Simulation summary

* Ag5Au2 [I4/mmm], +1% biaxial strain in the (100) plane: EAM (force field) strain-induced change in total energy 1.628 meV atom⁻¹, mean in-plane stress (negative in compression) 1.506 GPa
* PdTaF6 [Fm-3m]: DFT (PBEsol) (remark: without LO-TO splitting) highest optical phonon frequency at Γ 672 cm^-1
* Hf2ZrSe4Te2 [Cm], pressurized to 2 GPa: r2SCAN+D3(BJ) cell volume per atom 26 Å^3/atom
* YLuCr2O8 [I-4m2], spins ferromagnetic: SCAN (remark: doubtful: it includes the strain energy of another functional's geometry) ΔHf -2.9 eV atom⁻¹
* MgPd4Zn2Ga [Cmmm], at 16 GPa: DFT (r2SCAN) distance from Zn to its farthest first-shell neighbor 2.961 Å, volumetric strain -8.362 %
* TiNi6Ga [P4/mmm]: DFT (LDA) electronic density of states near the Fermi level (within about 0.2 eV) 0.787 states/eV per atom
* FeCoNi6 [P4/mmm]: PBEsol+SOC calculated band gap Eg 0.0 eV
* Pt2Ag3 [I4/mmm]: AM05 ΔHf 0.0 eV atom⁻¹
* LaZnAl2Ga [I4mm]: hybrid DFT (HSE06) calculated band gap Eg 0.0 eV
* copper cobalt tin sulfide [Fmm2]: PET-OMat-S (machine-learned potential) cell volume per atom 20 Å^3/atom [measured: Cu2CoSnS4 (I-42m): volume 19.63 Å³/atom (diffraction)]
* Zr2Co2Sn [P4/mbm]: BEEF-vdW electronic density of states near the Fermi level (within about 0.2 eV) 0.837 states/eV per atom
* Bi3AsS2Te4 [R3m]: r2SCAN+D3(BJ) cell volume per atom 30 Å^3/atom
* Sc3Ni4Zn2 [C2/m]: DFT (r2SCAN) electronic density of states near the Fermi level (within about 0.2 eV) 0.539 states/eV per atom, arithmetic mean of the Voigt and Reuss shear moduli 41.77 GPa, Hill-averaged Young's modulus 111.9 GPa, Poisson's ratio (Voigt–Reuss–Hill average) 0.339, longitudinal wave velocity of the polycrystalline aggregate 5.219 km/s, polycrystalline shear wave velocity 2.574 km/s
* nitrogen [Immm], pressurized to 3 GPa: r2SCAN+D3(BJ) calculated band gap Eg 6.9 eV [measured: N2 (Pa-3): optical gap 8.5 eV (film, 6 K, VUV absorption)]
* Ta4HfW5 [P4/mmm]: r2SCAN+rVV10 ΔHf 0.0 eV atom⁻¹
* TiMnTe4 [C2/m]: rev-vdW-DF2 magnetic moment 0.5 Bohr magnetons per atom